DFT results

monoclinic Au1 Cl4 K1 (P2_1/c), (001) face, 12.0 Å film by HSE03 => calculated smallest direct gap 2.565 eV
Ba3Y2O6 (I4/mmm) by r2SCAN => calculated smallest direct gap 2.982 eV
monoclinic Si (C2/m), (100) face, 12.0 Å film, hydrogen-capped by HISS => calculated smallest direct gap 2.002 eV [expt.: bulk Si (Fd-3m): smallest direct gap = 3.5 eV (single crystal, approximate)]
monoclinic Cd4 Hg1 S4 Se1 (Cm), (010) face, 8.3 Å film by HISS => calculated smallest direct gap 2.672 eV
chalcopyrite-ordered Ga2AsSb by GW (G₀W₀@r2SCAN) => calculated smallest direct gap 1.167 eV [expt.: GaAs0.5Sb0.5 (alloy, F-43m): band gap = 0.81 eV]
TlInF3 (I4/mmm), (100) surface, 4.3 Å film by HSE06 => calculated smallest direct gap 4.973 eV
SrBeSbH (P3m1), (11-20) surface, 12.6 Å film by HSE06 => calculated smallest direct gap 2.131 eV
gamma′-GaSe (R-3m), sheet, 1 layer by HSE06+D3 => calculated smallest direct gap 2.864 eV [expt.: bulk GaSe (2H epsilon layered hexagonal, P-6m2): smallest direct gap = 2.02 eV (300 K, optical absorption)]
rhombohedral Al3 As5 B1 In1 (R3m), (11-20) face, 3.9 Å film by r2SCAN => calculated smallest direct gap 1.940 eV
monoclinic O6 Th1 Ti1 Zr1 (Cm), (010) face, 3.9 Å film by r2SCAN+rVV10 => calculated smallest direct gap 4.262 eV
orthorhombic Ga2 N5 Sc3 (Immm) by HSE06 => calculated smallest direct gap 2.179 eV
monoclinic Cd1 Mg1 Te2 (Cm) by HSE03 => calculated smallest direct gap 2.131 eV
RaAg2SnSe4 (I222) by BEEF-vdW => calculated smallest direct gap 0.874 eV
hexagonal Se2 Sn1 Zn1 (P6_3mc), sheet, 3 layers by HISS => calculated smallest direct gap 0.710 eV
γ-TaNO, (001) face, 12.8 Å film by PBE0@PBE => calculated smallest direct gap 3.803 eV [expt.: bulk TaNO (C2/m): smallest direct gap = 2.59 eV (powder, optical)]
HCdOF, (010) film, about 11 Å thick (on the ordered crystal's own axes), with Cl for the outermost F by HSE06 => calculated smallest direct gap 3.458 eV
tetragonal Ca1 La2 N4 Th1 (I4/mmm) by HSEsol => calculated smallest direct gap 1.057 eV
orthorhombic O4 Sn3 Zn1 (Amm2), sheet, 2 layers by r2SCAN+D3(BJ) => calculated smallest direct gap 2.129 eV
CdSiN2 (I-42d) by HISS+SOC => calculated smallest direct gap 4.404 eV
orthorhombic O2 Sr1 (Cmcm), (100) face, 5.2 Å film by r2SCAN => calculated smallest direct gap 2.997 eV
monoclinic C1 Cl1 O2 Pb1 (C2/m), (110) face, 16.6 Å film by HSE06 => calculated smallest direct gap 4.619 eV
Sn5S6 (C2/m) by HSE06 => calculated smallest direct gap 0.985 eV
orthorhombic Cd1 S2 Zn1 (Pmn2_1), (110) face, 3.4 Å film by r2SCAN => calculated smallest direct gap 2.791 eV
Cs2HgF4 (I4/mmm), (001) surface, 14.2 Å film by N12-SX => calculated smallest direct gap 5.047 eV
tetragonal As1 Ca2 H1 (P4/nmm), (100) face, 4.4 Å film by GW (G₀W₀@r2SCAN) => calculated smallest direct gap 3.902 eV
tetragonal As2 Zn1 (P4_32_12), (001) face, 9.7 Å film by HSEsol => calculated smallest direct gap 2.121 eV [expt.: bulk As2 Zn1 (monoclinic, P21/c): band gap = 1.05 eV (exciton optical spectroscopy)]
cubic At6 Cs2 Po1 (Fm-3m), (111) face, 6.9 Å film by HSE06 => calculated smallest direct gap 2.157 eV
PbZnTe2 (R3m), sheet, 1 layer by sX-LDA => calculated smallest direct gap 1.828 eV
CdHg4Te5 (I-4m2), (100) surface, 4.6 Å film by PBEsol => calculated smallest direct gap 1.325 eV [expt.: bulk Hg0.8Cd0.2Te (alloy, F-43m): band gap = 0.16 eV (298 K, optical absorption)]
SnO (P212121), (010) surface, 13.6 Å film by HSE06 => calculated smallest direct gap 1.768 eV [expt.: bulk SnO (P4/nmm): smallest direct gap = 2.27 eV]
cubic Br6 Cs2 Ge1 (Fm-3m), (110) face, 7.5 Å film by HSE06 => calculated smallest direct gap 2.505 eV
tetragonal Al2 As1 B1 P2 (I-4m2), (100) face, 7.3 Å film by HSEsol => calculated smallest direct gap 1.502 eV